Calculated properties

* PdMoTi<sub>2</sub> [P4/mmm]: HISS average volume per atom 15.5 Å³ per atom
* Y<sub>2</sub>CF<sub>2</sub> [P-3m1]: PET-MAD-S 1.6 (machine-learned potential) average volume per atom 14.8 Å³ per atom
* NbLa<sub>2</sub>KO<sub>6</sub> [C2/m], +1% biaxial strain in the (001) plane: DFT-PBEsol average volume per atom 15.6 Å³ per atom
* CdSe [Fm-3m], +2.4% biaxial strain in the (110) plane: DFT-PBEsol average volume per atom 22.8 Å³ per atom [experimental value: unstrained CdSe (P63mc): volume = 28.05 Å³/atom (diffraction)]
* AlIrHfSr [F-43m]: vdW-DF-C09 average volume per atom 18.8 Å³ per atom
* CoFe8 [I4/mmm]: DFT-r2SCAN average volume per atom 9.9 Å³ per atom
* ordered Au<sub>2</sub>Sn<sub>0.5</sub>Si<sub>0.5</sub>Bi<sub>2</sub> [Pm], +1.5% biaxial strain in the (001) plane: DFT-PBEsol average volume per atom 25.3 Å³ per atom
* WC-type MoN: DFT-HSE06 average volume per atom 9.9 Å³ per atom [experimental value: MoN (P63mc): volume = 10.01 Å³/atom (diffraction)]
* InHf<sub>3</sub> [Pm-3n]: MS-PBEl average volume per atom 21.3 Å³ per atom
* ZrCa<sub>6</sub>Se<sub>8</sub> [Fm-3m], at 1 GPa: DFT (LDA) average volume per atom 25.1 Å³ per atom
* I<sub>2</sub>Br [C2]: r2SCAN+D3(BJ) average volume per atom 40.6 Å³ per atom
* NiTaSi [F-43m], at 15 GPa: LAK average volume per atom 14.3 Å³ per atom